Calculated properties

rhombohedral Ag-Cu compound Ag2Cu5 in R-3m / EAM (force field) / elastic stiffness c44 37.35 GPa / VRH Poisson's ratio 0.349 / vL (polycrystal) 4.720 km/s / transverse elastic wave velocity in the polycrystal 2.270 km/s / Debye temperature (elastic) 318.8 K
tetragonal Ti-Al compound TiAl8 in I4/mmm, (1 0 0) facet, 8.6 Å thick film / WC / WF 4.16 eV
hexagonal nickel chloride (NiCl2) in P63mc / r2SCAN+rVV10 / lattice constant a 3.450 Å / unit cell dimension c 11.43 Å
cubic plutonium germanide (PuGe3) in Pm-3m / HSE06 (remark: not the ground state) / computed bandgap 0.00 eV
rhombohedral Y-Ru-Ag compound Y4Ru2Ag in R-3m, (10-11) facet, 8.2 Å thick film / vdW-DF3-opt2 (remark: doubtful: it includes the strain energy of another functional's geometry) / surface energy per unit area 1.25 J/m^2
tetragonal Hf-Zr-Rh compound Hf4ZrRh in P4/mmm, (1 1 0) facet, 6.8 Å thick film / PBEsol / density of states N(E) averaged over approximately EF ± 0.2 eV 1.208 states/eV per atom
monoclinic Ag2 Ba1 Se2 Si1 Te2 in C2 / r²SCAN / lattice constant a 10.16 Å / b lattice parameter 8.551 Å / unit cell dimension c 7.281 Å
quadruple perovskite CaCu3Mn4O12, substitutional Fe on the Mn site, 12.5% Fe substitution / r²SCAN (remark: doubtful) / computed E_gap (HOMO-LUMO) 0.000 eV
MoW3Pt8 in C2/m / r²SCAN / ΔEf -0.35 eV per atom
orthorhombic Ir-Co-Pt compound IrCo6Pt in Pmmm, neutral Pt vacancy, 32-atom supercell / PBEsol / mean outward relaxation of the nearest neighbours around the defect -0.050 Å / maximum atomic displacement in the host lattice 0.123 Å
tetragonal Hf-Rh-Ga compound HfRh4Ga3 in P4/mmm, substitutional Si on the Ga site (site 2 of 3), substituted fraction x = 1/12 / PBEsol / ΔE_sub 0.21 eV
orthorhombic Ga2 In1 P2 Sb1 in Imm2, (0 1 0) facet, 4.1 Å thick film / PBEsol / ionization potential (IP) 4.27 eV
tetragonal Mn-Ga compound Mn2Ga5 in P4/mbm / PBEsol / lattice constant a 8.651 Å / unit cell dimension c 2.648 Å [experiment: a = 8.859, c = 2.709 Å (293 K, diffraction)]
tetragonal V-Ni compound VNi in P4/mmm, (1 1 0) facet, 5.3 Å thick film / LDA (remark: doubtful: it includes the strain energy of another functional's geometry) / surface energy per unit area 3.12 J/m^2
cubic strontium platinum germanide (SrPt4Ge12) in Im-3, substitutional Al on the Ge site, substituted fraction x = 1/24 / HSE06 (remark: doubtful: this method may have relaxed the cell to another structure than the given one) / density of states N(E) averaged over approximately EF ± 0.4 eV 0.401 states/eV per atom
tetragonal Zr-Cu-Ga-Pd compound Zr8Cu2GaPd in P422 / SevenNet-0 (machine-learned potential) / arithmetic mean of the Voigt and Reuss shear moduli 13.05 GPa / E_Hill 37.84 GPa / maximum zone-centre vibrational frequency of the computational cell 244.4 cm⁻¹ / Zr4CuGa–Zr4CuPd mixing energy (I422 endmembers as reference) -13.66 meV/atom / VRH Poisson's ratio 0.450 / vL (polycrystal) 4.457 km/s
monoclinic Ag-Cu-Al compound AgCuAl in P21/m, (0 1 0) facet, 11.0 Å thick film / r²SCAN (remark: doubtful) / WF 4.73 eV
trigonal magnesium zinc oxide (MgZn2O3) in P-3m1, neutral Zn vacancy (site 2 of 2), 48-atom supercell / PBEsol / total spin moment per cell 1.906 μ_B / largest on-site spin moment 0.168 μ_B
orthorhombic Ti-Mo-Pt-Al compound TiMoPt2Al4 in Pmm2 / r²SCAN / density of states N(E) averaged over approximately EF ± 0.4 eV 0.640 states/eV per atom
monoclinic scandium hafnium titanium nitride (Sc3HfTiN4) in C2/m / r²SCAN / ΔEf -1.86 eV per atom
CrFe5Ni6 in C2/m, (100) surface, 18.2 Å film / BEEF-vdW (remark: doubtful) / WF 5.15 eV
D03 Fe3Si, substitutional Au on the Si site, substituted fraction x = 1/8 / r²SCAN / density of states N(E) averaged over approximately EF ± 0.4 eV 0.773 states/eV per atom / spin polarisation near the Fermi level -49.05 % / total spin moment per cell 55.84 μ_B / largest on-site spin moment 2.704 μ_B
SiP2, Ge substituting for P (site 2 of 4) in a sheet, 1 in 32 / HISS / computed E_gap (HOMO-LUMO) 1.334 eV / total spin moment per cell 1 μ_B / largest on-site spin moment 0.281 μ_B
hexagonal zinc tungsten nitride (ZnWN2) in P63/mmc, (11-20) facet, 7.2 Å thick film / HSE06 / electron affinity χ 3.38 eV
PdCu4 in C2/m, neutral Pd vacancy, 30-atom cell / r²SCAN / mean outward relaxation of the nearest neighbours around the defect -0.058 Å / maximum atomic displacement in the host lattice 0.079 Å
monoclinic Ba1 Se3 Si1 in C2/m, substitutional As on the Se site (3-fold site), 4.17% As substitution / mBEEF / total spin moment per cell 1.001 μ_B / largest on-site spin moment 0.344 μ_B
Cr-Ru compound Cr8Ru5, thin (10-11)-oriented layer, thickness t ≈ 8 Å / LDA / WF 4.77 eV
TaVN in P3m1, Bi substituting for Ta, 1 in 9 / vdW-DF-cx (remark: doubtful: it includes the strain energy of another functional's geometry) / ΔE_sub 4.29 eV
cubic Ti-Ir compound Ti3Ir in Fm-3m, neutral Ti vacancy (next to 8 Ti), Ir-rich environment, 32 atoms per supercell / PBEsol / defect formation enthalpy ΔHf 0.05 eV
K2MnCl4Br2 in I4/mmm / r2SCAN+rVV10 (remark: doubtful: it includes the strain energy of another functional's geometry) / ΔEf -1.70 eV per atom
hexagonal U-Pd-Ga compound UPdGa in P-62m, (10-10) facet, 5.9 Å thick film / PBEsol / WF 3.20 eV
α-As2Te3 in C2/m / r2SCAN+rVV10 / lattice constant a 14.63 Å / b lattice parameter 4.027 Å / unit cell dimension c 9.980 Å / β (conventional cell) 94.84 degrees [experiment: a = 14.337, b = 4.015, c = 9.887 Å (powder diffraction, on the paper's own axes)]